Calculated properties

PBEsol run on ZnAg3 (space group P63/mmc, hexagonal) finished: density of states within about 0.2 eV of the Fermi energy = 0.254 states/eV per atom
PBEsol run on BaNbSbO6 (space group P312, trigonal) finished: calculated band gap = 2.2 eV
MACE-MPA-0 (machine-learned potential) run on Li2CO3 (dilithium carbonate) (space group C2/m, monoclinic) finished: cell volume per atom = 10 A^3/atom [experiment: Li2CO3 (C2/c): volume 9.74 Å³/atom (diffraction)]
revPBE run on ZrTiO4 (space group C2/m), (100) surface, 5.1 Å film finished: ionization potential (IP) = 5.4 eV
PBE+D3(BJ) run on TaWSe4 (space group P-6m2), S substituting for Se (next to 3 W), 1 in 16 finished: density of states within about 0.4 eV of the Fermi energy = 0.363 states/eV per atom
RPBE+D3 run on Cd2TeS (space group P-4m2, tetragonal) finished: cell volume per atom = 30 A^3/atom
PBEsol run on Ge2Bi2SeSTe3 (space group Cm, monoclinic) finished: E_form = -0.1 eV per atom
PBE run on Ti2TaAl5 (space group P4/mmm, tetragonal), Nb replacing Ta (Nb_Ta), sublattice concentration 1/4 finished: density of states within about 0.4 eV of the Fermi energy = 0.502 states/eV per atom